[PBE+U] RbMnPO4 [No. 4]: atomic volume = 16.8 Å^3/atom
[HSE] Hf2CrMn [Fm-3m]: net magnetization = 0.73 Bohr magnetons per atom
[GGA-PBEsol] RbNaAuBr4 [Pmmm]: atomic volume = 32.2 Å^3/atom
[r2SCAN+rVV10] NbSn3S2Se6 [No. 10], -1% [001] uniaxial strain: atomic volume = 24.9 Å^3/atom
[AM05] V6Pt7 [R-3m]: net magnetization = 0.26 Bohr magnetons per atom
[GGA-PBEsol] ScNi2Al5 [No. 71], using the LaNi2Al5 cell parameters: electronic density of states near the Fermi level (within about 0.2 eV) = 0.350 states/eV per atom
[HSE] Ir7RhNi2 [No. 156], -1.5% [0001] uniaxial strain: E_strained − E_unstrained = 4.286 meV per atom, uniaxial stress (+ tensile, − compressive) = -6.637 GPa
[GGA-PBEsol] Mg2TiAl [P4/mmm]: bulk modulus B_0 = 73 GPa
[r²SCAN] Hf2RhNi3Al2 [No. 156]: calculated band gap E_g = 0.00 eV
[MACE-MPA-0 (machine-learned potential)] InZrSc5Sn [No. 38]: formation energy per atom = -0.37 eV atom⁻¹
[HSE] AuCd2InSe4 [No. 8]: effective mass of electrons = 0.08 mₑ
[WC] AlSc2InN4 [No. 10] (remark: doubtful): hole conductivity effective mass (directional harmonic mean) = 0.843 mₑ
[HSE06+D3] silver tetrachloroaurate [No. 12]: shortest Ag–neighbor distance in the first coordination shell = 2.629 Å, maximum distance from Ag to its first-shell neighbors = 2.696 Å
[vdW-DF2] sulfur dioxide [No. 225]: atomic volume = 11.3 Å^3/atom; vs experimental value: SO2 (Aea2): volume 18.45 Å³/atom (143 K, diffraction)
[rigid-ion Morse (force field)] ScMg3AlO6 [No. 160]: elastic modulus C44 = 43.99 GPa, ν_H = 0.356, longitudinal wave velocity of the polycrystalline aggregate = 8.372 km/s, shear sound speed (polycrystalline) = 3.961 km/s, Debye temperature (elastic) = 592.7 K
[AM05] WCo4Ti5 [No. 123]: electronic density of states near the Fermi level (within about 0.2 eV) = 1.048 states/eV per atom
[GGA-PBEsol] tantalum(V) nitride [No. 63], -3% [100] uniaxial strain: effective mass of electrons = 0.39 mₑ
[HSE] In4GaAsSb4 [Imm2], -0.8% biaxial strain in the (001) plane: calculated minimum direct band gap = 0.201 eV
[MS-B86bl] C40 TiSi2 [P6222], +1% biaxial strain in the (10-10) plane: electronic density of states near the Fermi level (within about 0.2 eV) = 0.387 states/eV per atom
[B1WC] K2NiF4-type calcium orthogermanate, -0.75% isotropic strain within the (001) plane: calculated band gap E_g = 4.92 eV
[r²SCAN] Pd2In3 [No. 164], -1.2% isotropic strain within the (0001) plane: reflectance at 589 nm = 58.26 %, 589 nm refractive index = 2.738, imaginary part of the refractive index at 589 nm = 3.502, 193 nm refractive index = 1.189, imaginary part of the refractive index at 193 nm = 1.825
[DFT-LDA] AsSO [No. 139]: formation energy per atom = -0.78 eV atom⁻¹
[HSE] BaAgAl6 [No. 123], using the BaAgZn6 cell parameters: electronic density of states near the Fermi level (within about 0.2 eV) = 0.210 states/eV per atom
[GGA-PBEsol] HgMg2S3 [No. 156]: hole conductivity effective mass (directional harmonic mean) = 0.365 mₑ